{"formula": "InB3N4", "sg": "Cm, No. 8", "xc": "GFN1-xTB (tight binding)", "remark": "doubtful: it relaxed to a cell whose proportions differ from the given one's by over 8%", "bulk modulus B0 [GPa]": 86}
{"formula": "Mg2PtAl", "sg": "P63/mmc", "xc": "DFT (LDA)", "DOS within ~0.2 eV of EF [states/eV per atom]": 0.281}
{"formula": "V4AlSn", "sg": "I422, No. 97", "xc": "DFT-r2SCAN", "cell volume per atom [Å³/atom]": 16}
{"formula": "Cr2Co3Sn2", "sg": "R3m", "case": "-1% biaxial strain in the (0001) plane", "xc": "DFT-r2SCAN", "remark": "doubtful", "net magnetic moment μ [Bohr magnetons per atom]": 0.8}
{"formula": "Cs3TaO4", "sg": "I-42m, No. 121", "xc": "DFT-r2SCAN", "formation enthalpy [eV/atom]": -2.4}
{"formula": "Ag2HfWO6", "sg": "Fm-3m, No. 225", "xc": "TASK", "harmonic average of the effective mass of holes over crystal directions [m_e]": 1.831}
{"formula": "UWB4", "sg": "Cmmm, No. 65", "xc": "DFT-PBEsol", "DOS within ~0.4 eV of EF [states/eV per atom]": 0.806, "near-EF spin polarization [%]": 12.54}
{"formula": "Fe2P2O7", "sg": "P21/c", "xc": "DFT-r2SCAN", "remark": "doubtful: it includes the strain energy of another functional's geometry", "formation enthalpy [eV/atom]": -2.1}
{"formula": "Zr2CN", "sg": "C2/m, No. 12", "xc": "DFT (LDA)", "calculated bandgap [eV]": 0.0}
{"formula": "WFeIr2", "sg": "P4/mmm", "case": "on the lattice of NbFeIr2", "xc": "DFT (LDA)", "DOS within ~0.2 eV of EF [states/eV per atom]": 0.665, "avg. Fermi velocity vF [10⁵ m/s]": 3.994, "highest spin moment of any atom [μB]": 0.000}
{"formula": "Sr2Cu2CoO2S2", "sg": "I4/mmm, No. 139", "xc": "MS0", "remark": "doubtful: the cells may be in different spin or electronic states, so their differences needn't come from the stated change", "DOS within ~0.2 eV of EF [states/eV per atom]": 0.222, "near-EF spin polarization [%]": -57.66, "highest spin moment of any atom [μB]": 1.748, "lab value": "ordered moment 3.8 μB (for Co, 5 K, powder neutron diffraction)"}
{"formula": "hexagonal diamond Si", "sg": "P63/mmc", "xc": "GFN1-xTB (tight binding)", "shear modulus (VRH average) [GPa]": 44.64, "Young's modulus (Voigt–Reuss–Hill average) [GPa]": 113.5, "elastic constant C11 [GPa]": 150.4, "elastic constant C12 [GPa]": 53.74, "elastic constant C13 [GPa]": 41.77, "elastic constant C33 [GPa]": 170.9, "lab value": "Si (Fd-3m): Young's modulus 170 GPa; Si (diamond cubic, Fd-3m): shear modulus 63.7 GPa (300 K, square root of c44(c11-c12)/2 from single-crystal constants)"}
{"formula": "V3CuN", "sg": "Pm-3m, No. 221", "case": "on the lattice of Co3CuN", "xc": "DFT-r2SCAN", "polycrystalline Poisson's ratio ν (Hill average)": 0.351, "speed of sound (longitudinal, polycrystalline) [km s⁻¹]": 8.533, "transverse elastic wave velocity in the polycrystal [km s⁻¹]": 4.087, "Debye temperature from elastic constants [K]": 628.2}
{"formula": "Al2In2NPAs2", "sg": "C2", "xc": "DFT-HSE06", "remark": "doubtful: it includes the strain energy of another functional's geometry", "formation enthalpy [eV/atom]": -0.4}
{"formula": "Ag3AsS3Te", "sg": "R3m, No. 160", "xc": "DFT-HSE06", "calculated bandgap [eV]": 1.3}
{"formula": "Ba3ZrTi2O9", "sg": "Amm2, No. 38", "case": "+1% biaxial strain in the (001) plane, other dimensions held", "xc": "DFT-PBEsol", "mean distance to the closest neighbouring atom [Å]": 2.144, "shortest bond length from Ti to its first coordination sphere [Å]": 1.909, "d_max from Ti to its first coordination shell [Å]": 2.075}